TlI3 (space group Pnma), (001) surface plane, film 4.8 angstroms in thickness by optPBE-vdW (remark: doubtful: it includes the strain energy of another functional's geometry) -> γ_surf 0.2 J/m^2
Ta5W4 (space group I4/mmm), (110) surface plane, film 20.5 angstroms in thickness by HISS -> density of states within about 0.2 eV of the Fermi energy 0.645 states/eV per atom
alpha-Si3N4, Si-site Mg (site 1 of 2), substitution level 1/12 by LDA (remark: doubtful: the moment doesn't fit the electron count, so bands are partly filled on this k-mesh) -> total spin moment per cell 1.775 μ_B, maximum site-projected spin moment 0.359 μ_B
Na2ZnO2 (space group P21/c) by DD-RSH-CAM -> theoretical largest eigenvalue gap in the neighborhood of the Fermi level 5.008 eV, theoretical gap between the highest occupied and lowest unoccupied levels 5.008 eV
K2YSbS4 (space group P2/m), neutral antisite Sb on the S sublattice (next to 2 Sb and 1 Y), 32-site supercell by r2SCAN+D3(BJ) -> total spin moment per cell 0.997 μ_B, maximum site-projected spin moment 0.160 μ_B
Fe4CoSi (space group P4/mmm) by MACE-MPA-0 (machine-learned potential) -> C44 141.4 GPa, Poisson's ratio νH in the Hill approximation 0.288, polycrystalline longitudinal sound velocity 6.795 km s⁻¹, transverse acoustic velocity vT in polycrystalline form 3.706 km s⁻¹, Debye temperature from elastic constants 546.6 K
Zr2NiP2 (space group P63/mmc), (11-20) surface plane, film 3.7 angstroms in thickness by HSE06 -> density of states within about 0.2 eV of the Fermi energy 0.583 states/eV per atom
ordered Ga0.2Al0.8P0.4Sb0.6 (space group Cm) by GGA-PBEsol -> CBM effective mass 0.33 mₑ
wurtz-stannite AgCd2GaS4, Ga-site Al, substitution level 1/4 by HSE06 -> theoretical largest eigenvalue gap in the neighborhood of the Fermi level 2.314 eV, theoretical gap between the highest occupied and lowest unoccupied levels 2.314 eV; vs observed: undoped AgCd2GaS4 (Pmn21): band gap 2.28 eV (single crystal, 297 K, optical absorption edge)
ordered BeZn2Te0.5Se2.5 (space group Cm) by GGA-PBEsol -> volume 21 Å³/atom
Ag4Al3 (space group R3m) by LDA (remark: doubtful) -> density of states within about 0.4 eV of the Fermi energy 0.263 states/eV per atom
YTiGe (space group I4/mmm), (100) surface plane, film 8.0 angstroms in thickness by HSE06 -> theoretical band gap 0.0 eV